{"compound": "CO2", "space_group": "#136", "method": "CHGNet 0.3.0+D3(BJ) (machine-learned potential)", "volume [Å³ per atom]": 15.7, "experiment": "CO2 (Pa-3): volume = 14.82 Å³/atom (150 K, diffraction)"}
{"compound": "Sc4Ru3Pd", "space_group": "#139", "method": "GAM", "volume [Å³ per atom]": 17.2}
{"compound": "Ir3PbB", "space_group": "#166", "method": "r2SCAN", "density [g/cm³]": 17.60, "mean distance to the nearest neighbour [Å]": 2.310, "lattice constant a [Å]": 5.710, "lattice constant c [Å]": 15.93, "mean distance from the Pb site to its 10 nearest neighbours [Å]": 2.893}
{"compound": "MgZrPd2", "space_group": "#65", "system": "+3% (100) biaxial strain", "method": "r2SCAN", "density of states within about 0.2 eV of the Fermi level [states/eV per atom]": 0.659, "energy relative to the unstrained cell [meV/atom]": 12.28, "mean in-plane stress, positive in tension [GPa]": 3.468}
{"compound": "TiCo4Ni3", "space_group": "#139", "system": "under 9 GPa", "method": "PBEsol", "net magnetic moment [μB per atom]": 0.70}
{"compound": "Ga4Al2N5P", "space_group": "#8", "method": "mTASK", "onset of strong absorption (10 per μm) [eV]": 4.257, "reflectance at 589 nm [%]": 16.18, "refractive index at 589 nm": 2.345, "extinction coefficient at 589 nm": 0.003, "refractive index at 193 nm": 2.821, "extinction coefficient at 193 nm": 0.990}
{"compound": "TiTa4Fe5", "space_group": "#123", "system": "-2.4% (001) biaxial strain", "method": "PBEsol+DMFT", "largest lasting moment of a d shell in the paramagnet [μB]": 0.737, "largest instantaneous moment of a d shell [μB]": 1.801, "mass enhancement of the quasiparticles": 1.828}
{"compound": "K2TeBrCl5", "space_group": "#107", "system": "uniaxially strained by -1.2% along [100]", "method": "r2SCAN", "energy relative to the unstrained cell [meV/atom]": 0.294, "uniaxial stress, positive in tension [GPa]": -0.260}
{"compound": "CaIn2Bi2", "space_group": "#194", "method": "PBEsol", "volume [Å³ per atom]": 33.6}
{"compound": "Li2HCl", "space_group": "R-3m", "method": "SCAN", "mean electron effective mass [electron masses]": 0.48}
{"compound": "PbCdSe2", "space_group": "#123", "method": "revTPSS", "remark": "doubtful: it includes the strain energy of another functional's geometry", "formation energy [eV per atom]": -0.24}
{"compound": "NbAg", "space_group": "P4/mmm", "method": "r2SCAN", "density of states within about 0.2 eV of the Fermi level [states/eV per atom]": 0.894, "mean Fermi velocity [10⁵ m/s]": 5.515}